calcium azide (space group Fddd) by B3LYP → theoretical smallest direct gap 5.07 eV, D_calc 2.14 g/cm3 [observed: density 2.2 g/cm³]
O6V2Zr (space group Cm) by HSE06 → theoretical smallest direct gap 1.97 eV
spinel O4Sc2Zn by r²SCAN → theoretical smallest direct gap 3.66 eV
HgSnS3 (space group P21/m) by HSE06 → theoretical smallest direct gap 1.23 eV
B2MgO5Sr (space group P21/c) by HSE06 → theoretical smallest direct gap 6.63 eV, theoretical band gap with SOC 6.62 eV
stannite Cu2CdSiTe4 (space group I-42m) by r2SCANh → theoretical smallest direct gap 1.32 eV, D_calc 5.78 g/cm3, decomposition energy (negative if stable) -4 meV atom⁻¹ [observed: density 5.86 g/cm³ (stannite, 300 K, X-ray)]
ordered InTe0.75S0.25 (space group P63mc) by r2SCAN+rVV10 → theoretical smallest direct gap 0.54 eV
RuIn3 (space group P42/mnm) by r²SCAN → theoretical smallest direct gap 0.77 eV
AlSiTe3 (space group P-31m) by HSE06+D3 → theoretical smallest direct gap 1.69 eV, theoretical band gap with SOC 1.27 eV, D_calc 5.39 g/cm3, decomposition energy (negative if stable) -62 meV atom⁻¹
AlNaTe2 (space group I4/mcm) by HSE06 → theoretical smallest direct gap 2.03 eV
BaLa2O5Pd (space group P4/mbm) by HSE06 → theoretical smallest direct gap 4.33 eV
DySnSbO6 (space group P312) by HSE06 (remark: 4f levels left out) → theoretical smallest direct gap 5.17 eV, theoretical band gap with SOC 5.00 eV
BaO5PtY2 (space group P4/mbm) by HSE06 → theoretical smallest direct gap 4.09 eV, theoretical band gap with SOC 3.83 eV
3R-silver aluminate by HSE06 → theoretical smallest direct gap 4.15 eV
Pd3Se8Ta2 (space group Pbam) by HSE06 → theoretical smallest direct gap 1.21 eV
ordered Sb2Se1.5S1.5 (space group Pmc21) by HSE06+D3 → theoretical smallest direct gap 1.47 eV, theoretical band gap with SOC 1.34 eV, D_calc 5.66 g/cm3, decomposition energy (negative if stable) 5 meV atom⁻¹ [observed: Sb2Se1.5S1.5 (alloy, Pnma): band gap 1.33 eV (nanostructure, optical absorption)]